Calculated properties

Within GLLB-SC, the (010) surface of Cd3SSeTe (Cm) (6.5 Å film) is found to have a theoretical band gap of 2.88 eV.

Experiment gives Mg0.5Zn0.5O (alloy) a band gap of 4.5 eV (film, metastable solid solution). Within HSE06@PBE, a MgO2Zn(11-20) slab (P3m1, trigonal) (thickness t = 8.2 Å) is found to have a theoretical band gap of 3.90 eV.

LiSiNO (Pca21) was studied in HSE06@PBE, where its theoretical band gap equals 6.86 eV.

Within PBE0@PBE, ClF3Sr2 (R3m, rhombohedral) is found to have a theoretical band gap of 7.97 eV.

In the lab, bulk HgTe (F-43m) shows a band gap of 0.0 eV (300 K). a mercuric telluride(10-10) slab (P3221, trigonal) (thickness t = 5.5 Å) was studied in r²SCAN, where its theoretical band gap equals 0.42 eV.

Experiment gives CdTe (P63mc) a band gap of 1.47 eV (film, UV-Vis absorption). a wurtzite cadmium telluride(10-10) slab (P63mc, hexagonal) (thickness t = 16.2 Å) was studied in HSE06@PBE, where its theoretical band gap equals 1.70 eV.

When bulk Te (P3121) is measured, the band gap is 0.33 eV. Within LAK, the (0001) surface of trigonal Te (P3121) (8.0 Å film) is found to have a theoretical band gap of 0.00 eV.

Experiment gives bulk AlN (P63mc) a band gap of 6.28 eV. Within GLLB-SC, the (10-10) surface of wurtzite AlN (P63mc) (5.4 Å film) is found to have a theoretical band gap of 5.35 eV.

Within r²SCAN, LiPSe4Zn (I-4, tetragonal) is found to have a theoretical band gap of 1.92 eV.

Within PBEsol+D3(BJ), a 2D sheet of GaIn5S2Se4 (Cm, monoclinic) (2 monolayers) is found to have a theoretical band gap of 1.07 eV.

Within PBEsol, MgZnGe2O6 (Cm) is found to have a theoretical band gap of 1.67 eV.

Experimentally, SiO2 (amorphous, fused silica) has a band gap of 8.9 eV. low cristobalite (silicon dioxide) was studied in PBE, where its theoretical band gap equals 5.62 eV.